Computed values

Task: estimate the DFT (r2SCAN) result for ZrMnAu2 (No. 129).
Answer: V/N 18.3 Å³/atom

Task: estimate the DFT (r2SCAN) result for GeW2O6 (No. 26).
Answer: V/N 13.0 Å³/atom

Q: What does DFT (r2SCAN) give for Sn(PO4)Cl (No. 15)?
A: The V/N is 14.8 Å³/atom.

Task: estimate the DFT (r2SCAN) result for FeCoGe2 (P-3m1).
Answer: V/N 14.3 Å³/atom

Task: estimate the r²SCAN+rVV10 result for Sn3SbAs (No. 156).
Answer: V/N 26.9 Å³/atom

Q: What does DFT (r2SCAN) give for BiThO3 (No. 12)?
A: The V/N is 16.9 Å³/atom.

Task: estimate the hybrid DFT (HSE06) result for ZnAl2O4 spinel (Fd-3m).
Answer: V/N 9.4 Å³/atom
In experiments on it, the volume is 9.44 Å³/atom (diffraction).

Q: What does DFT (r2SCAN) give for Bi2CdO6 (No. 58)?
A: The V/N is 13.9 Å³/atom.
When Bi2CdO6 (P321) is measured, the volume is 13.93 Å³/atom (diffraction).

Q: What does DFT (r2SCAN) give for Ba4Sr2Ir3Ta3O18 (No. 164)?
A: The V/N is 13.2 Å³/atom.

Task: estimate the DFT-PBEsol result for Be3Zn3P4 (Pmm2).
Answer: V/N 15.5 Å³/atom

Q: What does DFT (r2SCAN) give for LiNi4O8 (No. 216)?
A: The V/N is 9.6 Å³/atom.

Task: estimate the r²SCAN+rVV10 result for Cu2NiWS5 (No. 72).
Answer: V/N 20.9 Å³/atom

Q: What does DFT (r2SCAN) give for NaAuHfO3 (No. 51)?
A: The V/N is 14.8 Å³/atom.

Task: estimate the r²SCAN+rVV10 result for BaCdSnTe4 (No. 40).
Answer: V/N 38.3 Å³/atom

Q: What does r²SCAN+rVV10 give for PdAs2S4 (No. 166)?
A: The V/N is 22.8 Å³/atom.

Task: estimate the r²SCAN+rVV10 result for Sr3MoTe5 (No. 2).
Answer: V/N 33.4 Å³/atom